When YAu6 (R-3) (no spin) is calculated with DFT-r2SCAN, the calculated energy gap is 0.00 eV. We ran DFT-r2SCAN on rock-salt TlBr and found that its calculated energy gap is 2.51 eV. Measurements on TlBr (Pm-3m) find a band gap of 2.68 eV. When KAsF6 (R-3) is calculated with DFT-HSE06, the calculated energy gap is 8.27 eV. When ThGa$_{2}$ (P6/mmm) is calculated with DFT-r2SCAN, the calculated energy gap is 0.00 eV. When ThGa2 (Cc type, tetragonal, I41/amd) is measured, the band gap is 0 eV (a metal, no gap). When Li$_{2}$Ag$_{5}$In (I4/mmm) is calculated with DFT-r2SCAN, the calculated energy gap is 0.00 eV. We ran DFT-HSE06 on GeF$_{2}$ (P2$_{1}$2$_{1}$2$_{1}$) and found that its calculated energy gap is 5.24 eV. We ran DFT-HSE06 on PSBr (Ama2) and found that its calculated energy gap is 3.08 eV. We ran PBE0 on Y$_{2}$Ti$_{2}$O$_{7}$ (P2$_{1}$) and found that its calculated energy gap is 5.59 eV. When ThTi$_{2}$O$_{6}$ (P$\bar{3}$1m) is calculated with r2SCAN+rVV10, the calculated energy gap is 3.63 eV. We ran DFT-r2SCAN on LaMg$_{2}$NiIn$_{2}$ (Cmcm) and found that its calculated energy gap is 0.00 eV. We ran DFT-HSE06 on SnMoO4 (P213) and found that its calculated energy gap is 3.85 eV. When Ni$_{2}$SbTe$_{2}$ (P$\bar{3}$m1) is calculated with r2SCAN+rVV10, the calculated energy gap is 0.00 eV. When Sc$_{5}$Pt$_{2}$ (C2/c) is calculated with DFT-r2SCAN, the calculated energy gap is 0.00 eV. We ran DFT-HSE06 on LuHSe$_{2}$ (Cmc2$_{1}$) and found that its calculated energy gap is 2.34 eV. We ran DFT-HSE06 on Na$_{3}$BN$_{2}$ (P4$_{2}$/mnm) and found that its calculated energy gap is 2.62 eV. We ran DFT-HSE06 on I-Cu$_{2}$WSe$_{4}$ and found that its calculated energy gap is 2.05 eV. We ran DFT-HSE06 on LuTiNbO$_{6}$ (R3) and found that its calculated energy gap is 4.67 eV. When CaMg2N2 (P-3m1) is calculated with DFT-HSE06, the calculated energy gap is 3.28 eV. Experimentally, it has a band gap of 3.25 eV (powder, optical reflectance). When GeSiHI (P3m1) is calculated with G0W0 with spin-orbit coupling, the calculated energy gap is 1.89 eV. We ran DD-r2SCANH with spin-orbit coupling on cotunnite-type PbBr$_{2}$ (Pnma) and found that its calculated energy gap is 3.93 eV. Measurements on it find a band gap of 4.1 eV (8 K, two-photon excitation spectroscopy). When RbPt$_{2}$S$_{3}$ (R$\bar{3}$m) is calculated with DFT-HSE06, the calculated energy gap is 2.17 eV. When KNO$_{3}$ (P6$_{3}$22) is calculated with DFT-r2SCAN, the calculated energy gap is 3.58 eV. When NaN$_{3}$ (I$\bar{4}$m2) is calculated with DFT-HSE06, the calculated energy gap is 5.44 eV. We ran DFT-r2SCAN on LaF3 (P-3c1) and found that its calculated energy gap is 7.06 eV. Measurements on it find a band gap of 9.7 eV. We ran an optimally tuned hybrid with spin-orbit coupling on Cs$_{2}$Br$_{3}$Cl$_{3}$ (P2$_{1}$/m) and found that its calculated energy gap is 5.16 eV. We ran DFT-HSE06 on MgZn$_{5}$O$_{6}$ (Cm) and found that its calculated energy gap is 2.81 eV. When YbClF (P4/nmm) is calculated with DD-r2SCANH with spin-orbit coupling, the calculated energy gap is 3.62 eV. We ran HSE06+D3 on Sr$_{3}$Pb$_{5}$TeBr$_{14}$ (Imm2) and found that its calculated energy gap is 2.71 eV. When Cs$_{2}$KSbBr$_{6}$ (Fm$\bar{3}$m) is calculated with DFT-HSE06, the calculated energy gap is 3.59 eV. We ran DFT-HSE06 on La$_{2}$SiCl$_{2}$ (R$\bar{3}$m) and found that its calculated energy gap is 0.65 eV. We ran DFT-HSE06 on Tl$_{2}$SrO$_{2}$ (R$\bar{3}$m) and found that its calculated energy gap is 2.41 eV. We ran DFT-HSE06 on Zn$_{3}$AlPS$_{3}$ (R3m) and found that its calculated energy gap is 3.03 eV.